Simulation summary

crystal	symmetry	method	cell volume per atom [Å^3/atom]	experiment
Co₃Zr₃GeSi₂	P6̄2m	SevenNet-0 (machine-learned potential)	15	-
B1 LiCl	-	PET-OMat-S (machine-learned potential)	17	volume = 17.00 Å³/atom (diffraction)